S3Sc4Se (space group Cmmm, orthorhombic) by r2SCAN+rVV10 => volume 18.2 A^3/atom
AuCu3-type PrSn3 by r2SCAN+rVV10 => volume 26.9 A^3/atom [experimental value: volume = 26.22 Å³/atom (diffraction)]
Fe5IrSi2 (space group P-4m2, tetragonal) by r2SCAN meta-GGA => volume 11.7 A^3/atom
NaPSn (space group P6_3mc, hexagonal) by r2SCAN+rVV10 => volume 25.1 A^3/atom
kusachiite (Bi2CuO4) by r2SCAN meta-GGA => volume 15.1 A^3/atom [experimental value: volume = 14.96 Å³/atom (30 K, diffraction)]
CdPd12Ti3 (space group P4/mmm, tetragonal) by BEEF-vdW => volume 15.8 A^3/atom
Li8O6Sn (space group R-3, rhombohedral) by HSE06 hybrid DFT => volume 8.6 A^3/atom [experimental value: volume = 8.77 Å³/atom (diffraction)]
B4O11Sc2Sr2 (space group P-1, triclinic) by r2SCAN+rVV10 => volume 11.5 A^3/atom [experimental value: volume = 11.60 Å³/atom (diffraction)]
Bi15HfS48Sc16 (space group R3, rhombohedral) by r2SCAN meta-GGA => volume 23.8 A^3/atom
CdHgMg2S4 (space group I-4, tetragonal) by r2SCAN+rVV10 => volume 23.8 A^3/atom
ZnGeO3 (space group Pnma) by HSE06 hybrid DFT => volume 9.2 A^3/atom
KLuSe3Zn (space group Cmcm, orthorhombic) by r2SCAN meta-GGA => volume 26.7 A^3/atom
Al2O12W3 (space group Pbcn, orthorhombic) by r2SCAN meta-GGA => volume 15.4 A^3/atom
BrO4WY (space group P-1, triclinic) by HSE06 hybrid DFT => volume 18.1 A^3/atom
monocelsian (Al2BaO8Si2) by r2SCAN meta-GGA => volume 14.2 A^3/atom [experimental value: Al2BaO8Si2 (P21/c): volume = 14.35 Å³/atom (diffraction)]
Tl2Ba2Ca3Cu4O12 (space group I4/mmm) by r2SCAN meta-GGA => volume 13.7 A^3/atom
Al6Ga16In8MgO48Te (space group C2, monoclinic), nonmagnetic calculation by r2SCANh => volume 11.2 A^3/atom
AgMgPd4 (space group Cmmm, orthorhombic) by r2SCAN meta-GGA => volume 15.4 A^3/atom
Ge2Te3 (space group C2/c, monoclinic) by r2SCAN+rVV10 => volume 33.0 A^3/atom
Li9Mn7O16 (space group P-1, triclinic) by r2SCAN+U => volume 8.9 A^3/atom
Pr2NbO4(AsO4) (space group I-4m2) by r2SCAN meta-GGA => volume 15.4 A^3/atom
AlTe (space group P6_3/mmc, hexagonal), nonmagnetic calculation by r2SCAN+rVV10 => volume 31.4 A^3/atom
CuMg3O4 (space group I4/mmm, tetragonal) by r2SCAN meta-GGA => volume 9.2 A^3/atom
AcMg6Au4 (space group P-6m2) by r2SCAN meta-GGA => volume 21.2 A^3/atom